DFT results

* Se₃Te₂ (Cc, #9), +2.4% biaxial strain in the (001) plane: DD-r2SCANH calculated smallest direct gap 1.703 eV [experiment: Te0.4Se0.6 (alloy, P3121): band gap 1.25 eV (film, transmittance and reflectance)]
* ordered Cd₀.₇₅Zn₀.₂₅S₀.₇₅Te₀.₂₅ (P3m1, #156), +2% uniaxial strain along [11-20], other dimensions held: CAM-B3LYP calculated smallest direct gap 3.091 eV
* C8H8Br4 (P21/c), at 2 GPa: DD-PBE0 calculated smallest direct gap 5.505 eV
* TiSi2-type RuAl₂, +3.6% uniaxial strain along [010]: hybrid DFT (HSE06) calculated smallest direct gap 1.707 eV, energy relative to the unstrained cell 15.90 meV/atom, uniaxial stress, positive in tension 9.947 GPa
* NaPbSeF (P4/nmm): hybrid DFT (HSE06) calculated smallest direct gap 2.570 eV, hole mass (harmonic mean over directions) 0.871 m_e
* CN₆O (Pnma, #62), +1.5% biaxial strain in the (001) plane: r2SCAN+D3(BJ) calculated smallest direct gap 3.976 eV
* Au₂CdSiSe₄ (I-42m, #121): hybrid DFT (HSE06) calculated smallest direct gap 0.399 eV, hole mass (harmonic mean over directions) 0.132 m_e
* wurtzite-derived Mg₂PN₃: hybrid DFT (HSE06) calculated smallest direct gap 5.846 eV
* platinum monoxide (P4₂/m, #84): hybrid DFT (HSE06) (remark: doubtful) calculated smallest direct gap 0.538 eV
* C6H8N2O2 (P21/c): rVV10 calculated smallest direct gap 2.175 eV
* CIN (P4/nmm, #129), on the lattice of CBrN: DSH calculated smallest direct gap 7.061 eV
* ordered Ba₀.₅Sr₀.₅Al₂S₄ (C222, #21), -1% biaxial strain in the (100) plane: hybrid DFT (HSE06) calculated smallest direct gap 4.885 eV, energy relative to the unstrained cell 1.196 meV/atom, mean in-plane stress, positive in tension -0.736 GPa
* Cd₃Zn₃TeS₃Se₂ (Cm, #8): r2SCAN+D3(BJ) calculated smallest direct gap 1.233 eV
* Ba₂SnTiO₆ (Fm-3m, #225): hybrid DFT (HSE06) calculated smallest direct gap 4.619 eV
* C4H10N2S4 (P21/c), at 2 GPa: vdW-DF-cx (remark: doubtful: the gap is so narrow that the bands may be crossed or inverted) calculated smallest direct gap 0.397 eV
* Al₇PBi₂Sb₄ (R3m, #160): r2SCANh calculated smallest direct gap 0.585 eV